r2SCAN meta-GGA gives rhombohedral Cu6Ni6MnSc3 (R3) a ρ of 7.310 g/cm^3, a mean nearest-neighbour (NN) spacing of 2.436 Å, an a of 7.020 Å, a c-axis lattice parameter of 14.74 Å, an average distance between Sc and its 12 nearest neighbours of 2.706 Å and an average distance between Mn and its 12 nearest neighbours of 2.611 Å. DFT (PBEsol) predicts that monoclinic Zn6Hg2S6TeSe (Pm) has a ρ of 5.631 g/cm^3, a mean nearest-neighbour (NN) spacing of 2.381 Å, an a of 6.790 Å, a lattice constant b of 3.922 Å, a c-axis lattice parameter of 13.40 Å and a lattice angle β of the conventional cell of 99.76 degrees. r2SCAN meta-GGA predicts that orthorhombic Sc4K3CsTe8 (Imm2) has a ρ of 4.465 g/cm^3, a mean nearest-neighbour (NN) spacing of 3.114 Å, an a of 4.319 Å, a lattice constant b of 33.43 Å, a c-axis lattice parameter of 7.474 Å and an average distance between Cs and its 6 nearest neighbours of 3.679 Å. r2SCAN meta-GGA gives monoclinic AgMoCaSrO6 (Cm) a ρ of 5.306 g/cm^3, a mean nearest-neighbour (NN) spacing of 2.026 Å, an a of 10.11 Å, a lattice constant b of 5.528 Å, a c-axis lattice parameter of 5.529 Å and a lattice angle β of the conventional cell of 120.0 degrees. r2SCAN meta-GGA gives Ta3NbPt8 (Immm) a ρ of 18.79 g/cm^3, a mean nearest-neighbour (NN) spacing of 2.740 Å, an a of 4.797 Å, a lattice constant b of 8.434 Å, a c-axis lattice parameter of 9.595 Å and an average distance between Ta and its 10 nearest neighbours of 2.777 Å. HSE06 hybrid DFT predicts that triclinic In3ScGa2N6 (P1) has a ρ of 6.124 g/cm^3, a mean nearest-neighbour (NN) spacing of 2.016 Å, an a of 5.887 Å, a lattice constant b of 5.887 Å, a c-axis lattice parameter of 5.891 Å and an average distance between In and its 4 nearest neighbours of 2.151 Å. r2SCAN meta-GGA predicts that monoclinic Bi2Cd3ZnNa2K2Sb2 (Cm) has a ρ of 5.396 g/cm^3, a mean nearest-neighbour (NN) spacing of 3.004 Å, an a of 20.02 Å, a lattice constant b of 4.771 Å, a c-axis lattice parameter of 8.352 Å and a lattice angle β of the conventional cell of 113.5 degrees. HSE06 hybrid DFT gives triclinic SrAsP2 (P-1) a ρ of 3.965 g/cm^3, a mean nearest-neighbour (NN) spacing of 2.434 Å, an a of 4.641 Å, a lattice constant b of 6.823 Å, a c-axis lattice parameter of 7.016 Å and an average distance between Sr and its 9 nearest neighbours of 3.277 Å. HSE06 hybrid DFT predicts that monoclinic TaLaSr2O6 (C2/m) has a ρ of 6.484 g/cm^3, a mean nearest-neighbour (NN) spacing of 2.138 Å, an a of 10.20 Å, a lattice constant b of 5.975 Å, a c-axis lattice parameter of 6.000 Å and a lattice angle β of the conventional cell of 124.1 degrees. r2SCAN+D3(BJ) predicts that monoclinic TaHf3S2Te5Se (Pm) has a ρ of 7.588 g/cm^3, a mean nearest-neighbour (NN) spacing of 2.667 Å, an a of 9.129 Å, a lattice constant b of 3.762 Å, a c-axis lattice parameter of 9.543 Å and a lattice angle β of the conventional cell of 90.99 degrees. DFT (PBEsol) gives zircon VDyO4 a ρ of 5.835 g/cm^3, a mean nearest-neighbour (NN) spacing of 1.806 Å, an a of 7.121 Å, a c-axis lattice parameter of 6.229 Å and an average distance between Dy and its 8 nearest neighbours of 2.354 Å. Experiment gives it a = 7.148, c = 6.308 Å (powder). r2SCAN meta-GGA predicts that triclinic Ti3Hf5C2N4 (P1) has a ρ of 10.48 g/cm^3, a mean nearest-neighbour (NN) spacing of 2.164 Å, an a of 6.022 Å, a lattice constant b of 6.110 Å, a c-axis lattice parameter of 6.265 Å and an average distance between Hf and its 4 nearest neighbours of 2.223 Å. DFT (PBEsol) predicts that cubic BiMg4Li4As3 (P-43m) has a ρ of 3.706 g/cm^3, a mean nearest-neighbour (NN) spacing of 2.708 Å, an a of 6.303 Å, an average distance between As and its 8 nearest neighbours of 2.705 Å and an average distance between Bi and its 8 nearest neighbours of 2.806 Å. r2SCAN meta-GGA predicts that orthorhombic Sn2GeN4 (Imma) has a ρ of 7.152 g/cm^3, a mean nearest-neighbour (NN) spacing of 2.055 Å, an a of 6.194 Å, a lattice constant b of 6.256 Å, a c-axis lattice parameter of 8.773 Å and an average distance between Ge and its 4 nearest neighbours of 2.043 Å. DFT (PBEsol) predicts that La8Co3Pd (R-3m) has a ρ of 6.806 g/cm^3, a mean nearest-neighbour (NN) spacing of 2.743 Å, an a of 8.278 Å, a c-axis lattice parameter of 17.20 Å, an average distance between Pd and its 6 nearest neighbours of 2.901 Å and an average distance between Co and its 6 nearest neighbours of 2.746 Å. HSE06 hybrid DFT gives SrPbZr3O8 (Cm) a ρ of 5.699 g/cm^3, a mean nearest-neighbour (NN) spacing of 2.127 Å, an a of 12.07 Å, a lattice constant b of 6.515 Å, a c-axis lattice parameter of 5.514 Å and a lattice angle β of the conventional cell of 110.6 degrees. DFT (PBEsol) gives orthorhombic PdCr2V (Ama2) a ρ of 8.620 g/cm^3, a mean nearest-neighbour (NN) spacing of 2.387 Å, an a of 4.645 Å, a lattice constant b of 6.593 Å, a c-axis lattice parameter of 6.576 Å and an average distance between Cr and its 14 nearest neighbours of 2.701 Å. r2SCAN meta-GGA gives monoclinic Ni4Ti2ZrHfSi4 (Cm) a ρ of 6.771 g/cm^3, a mean nearest-neighbour (NN) spacing of 2.486 Å, an a of 7.046 Å, a lattice constant b of 7.248 Å, a c-axis lattice parameter of 7.067 Å and a lattice angle β of the conventional cell of 104.4 degrees. r2SCAN meta-GGA predicts that tetragonal Cd3ZnPt2Pd6 (I4mm) has a ρ of 12.57 g/cm^3, a mean nearest-neighbour (NN) spacing of 2.744 Å, an a of 4.117 Å, a c-axis lattice parameter of 22.30 Å, an average distance between Zn and its 12 nearest neighbours of 2.781 Å and an average distance between Cd and its 12 nearest neighbours of 2.828 Å. DFT (PBEsol) predicts that orthorhombic Pb2SrTe2Se (Immm) has a ρ of 7.099 g/cm^3, a mean nearest-neighbour (NN) spacing of 3.144 Å, an a of 4.518 Å, a lattice constant b of 6.378 Å, a c-axis lattice parameter of 13.58 Å and an average distance between Te and its 6 nearest neighbours of 3.233 Å. HSE06 hybrid DFT gives Li6VSbO8 (P2) a ρ of 3.965 g/cm^3, a mean nearest-neighbour (NN) spacing of 1.927 Å, an a of 5.013 Å, a lattice constant b of 5.931 Å, a c-axis lattice parameter of 5.104 Å and a lattice angle β of the conventional cell of 109.1 degrees. HSE06+D3 gives triclinic Zr2S3OI4 (P1) a ρ of 4.348 g/cm^3, a mean nearest-neighbour (NN) spacing of 2.353 Å, an a of 7.077 Å, a lattice constant b of 7.101 Å, a c-axis lattice parameter of 7.799 Å and an average distance between each S atom and its closest neighbour of 1.920 Å. DFT (PBEsol) predicts that tetragonal Cu2PdAgHf2 (I4/mmm) has a ρ of 12.12 g/cm^3, a mean nearest-neighbour (NN) spacing of 2.733 Å, an a of 4.760 Å, a c-axis lattice parameter of 16.90 Å, an average distance between Pd and its 10 nearest neighbours of 2.794 Å and an average distance between Ag and its 10 nearest neighbours of 2.785 Å. r2SCAN meta-GGA predicts that Ni2ZnSnPb3 (Cm) has a ρ of 10.29 g/cm^3, a mean nearest-neighbour (NN) spacing of 2.672 Å, an average distance between Sn and its 4 nearest neighbours of 2.718 Å and an average distance between Pb and its 4 nearest neighbours of 2.793 Å.